{"compound": "orthorhombic PNO", "space_group": "I2_12_12_1", "system": "+2% (010) biaxial strain, out-of-plane dimension fixed", "method": "GLLB-SC", "calculated smallest direct gap [eV]": 8.342}
{"compound": "rhombohedral LiClF2", "space_group": "R-3m", "method": "HSE06", "calculated smallest direct gap [eV]": 3.444}
{"compound": "K2O", "space_group": "Pnma", "method": "r²SCAN", "calculated smallest direct gap [eV]": 2.903}
{"compound": "tetragonal ZrSnS4", "space_group": "I-4", "method": "TASK", "calculated smallest direct gap [eV]": 2.364}
{"compound": "trigonal yttrium orthoaluminate (YAlO3)", "space_group": "P3m1", "system": "under biaxial strain of -2% in the (0001) plane", "method": "HSE06", "calculated smallest direct gap [eV]": 4.954}
{"compound": "monoclinic Tl2PdHgCl6", "space_group": "C2/m", "system": "sheared by +1.5% between the [001] and [010] axes", "method": "HSE06", "calculated smallest direct gap [eV]": 2.944}
{"compound": "rhombohedral ZrSHCl", "space_group": "R3m", "system": "-2.4% [1-100] uniaxial strain", "method": "DD-r2SCANH", "calculated smallest direct gap [eV]": 3.355}
{"compound": "tetragonal ordered Cd0.25Hg0.5Zn0.25Te", "space_group": "P-4m2", "system": "+2% (110) biaxial strain, out-of-plane dimension fixed", "method": "evGW0@r2SCAN", "calculated smallest direct gap [eV]": 0.554}
{"compound": "tetradymite Te2Bi2S", "method": "HSE06+D3", "calculated smallest direct gap [eV]": 0.726, "lab value": "band gap 0.22 eV (polycrystal, from the Seebeck coefficient against temperature)"}
{"compound": "GaAl3B2As6", "space_group": "P3m1", "method": "mTASK", "calculated smallest direct gap [eV]": 0.808}
{"compound": "tetragonal lead(IV) oxide (PbO2)", "space_group": "I4/m", "system": "-3% [110] uniaxial strain", "method": "DSH+SOC", "calculated smallest direct gap [eV]": 2.462}
{"compound": "orthorhombic ordered Cd0.5Zn0.5S0.75Se0.25", "space_group": "Pmm2", "method": "DD-PBE0", "calculated smallest direct gap [eV]": 2.306}
{"compound": "trigonal CsLaHgBr6", "space_group": "P312", "system": "under an applied pressure of 1 GPa", "method": "PBEsol", "calculated smallest direct gap [eV]": 2.036}
{"compound": "rhombohedral WSSe", "space_group": "R3m", "system": "under an applied pressure of 2 GPa", "method": "HSE06+D3(BJ)", "calculated smallest direct gap [eV]": 2.272, "lab value": "WSSe (alloy, P63/mmc): optical gap 1.77 eV (1 layer, micro-photoluminescence peak)"}
{"compound": "AlTaO4", "space_group": "Cmmm", "system": "on the lattice of GaTaO4", "method": "RS-DDH", "calculated smallest direct gap [eV]": 4.098}
{"compound": "rhombohedral BTO", "system": "+2.4% (0001) biaxial strain, out-of-plane dimension fixed", "method": "r2SCANh", "calculated smallest direct gap [eV]": 4.375, "lab value": "unstrained BaTiO3 (tetragonal, P4mm): smallest direct gap 3.05 eV (single crystal, 298 K, from k^2 extrapolation, optical absorption edge)"}
{"compound": "La3CuSnSe7", "space_group": "P63", "system": "-1.5% uniaxial strain along [11-20]", "method": "PBEsol", "calculated smallest direct gap [eV]": 1.188}
{"compound": "tetragonal ScHfTaO6", "space_group": "P4_2nm", "method": "CAM-B3LYP", "calculated smallest direct gap [eV]": 8.425}
{"compound": "tetragonal gold monochloride (AuCl)", "space_group": "I4_1/amd", "method": "optB88-vdW", "calculated smallest direct gap [eV]": 1.825}
{"compound": "trigonal Sn2SiS2Se4", "space_group": "P3m1", "system": "under an applied pressure of 3 GPa", "method": "HSE06+D3", "calculated smallest direct gap [eV]": 1.459}
{"compound": "AgAlCl3Br", "space_group": "P1", "method": "GW (G₀W₀@HSE06)", "calculated smallest direct gap [eV]": 6.632}
{"compound": "monoclinic ordered Mg0.5Zn0.25Cd0.25Se", "space_group": "Cm", "method": "LDA", "calculated smallest direct gap [eV]": 1.377}
{"compound": "α-mercuric sulfide", "system": "+1.5% [0001] uniaxial strain", "method": "PBEsol+D3(BJ)", "calculated smallest direct gap [eV]": 1.384, "lab value": "unstrained HgS (P3221): band gap 2.0 eV"}
{"compound": "tetragonal ordered Ga0.6Al0.4Sb", "space_group": "I-4m2", "method": "DSH", "calculated smallest direct gap [eV]": 1.229, "lab value": "Ga0.6Al0.4Sb (alloy, F-43m): band gap 1.16 eV (300 K, cast ingot, p-type 8.6e17 to 2.8e18 cm-3, optical)"}
{"compound": "monoclinic antimony sulfobromide (SbSBr)", "space_group": "C2/m", "method": "DD-r2SCANH", "calculated smallest direct gap [eV]": 2.657, "lab value": "SbSBr (Pnma): optical gap 2.2 eV (approximate, light absorption)"}
{"compound": "hexagonal GaAl2N3", "space_group": "P6_3mc", "system": "under biaxial strain of +1% in the (0001) plane", "method": "PBEsol", "calculated smallest direct gap [eV]": 3.104, "lab value": "GaAl2N3 (alloy, P63mc): band gap 4.87 eV (film, optical transmittance and reflectance)"}
{"compound": "CsHgZn3As3", "space_group": "Pmm2", "method": "HSE06", "calculated smallest direct gap [eV]": 0.207}
{"compound": "hexagonal Na3Sb", "space_group": "P63/mmc", "system": "at 4 GPa", "method": "GW (G₀W₀@HSE06)", "calculated smallest direct gap [eV]": 1.918, "lab value": "Na3Sb (α, P63/mmc) at ambient pressure: band gap 1.1 eV"}
{"compound": "rhombohedral strontium hexafluoroplumbate (SrPbF6)", "space_group": "R-3m", "system": "keeping the SrGeF6 lattice", "method": "HSE06", "calculated smallest direct gap [eV]": 5.813}
{"compound": "CsAuMgTe2", "space_group": "Cmme", "method": "HSE06", "calculated smallest direct gap [eV]": 3.183}
{"compound": "rhombohedral Nb3ReS8", "space_group": "R3m", "method": "r²SCAN", "calculated smallest direct gap [eV]": 0.558}
{"compound": "LaSeO3F", "space_group": "P-1", "system": "-3% uniaxial strain along [001]", "method": "GW (G₀W₀@r2SCAN)", "calculated smallest direct gap [eV]": 7.517}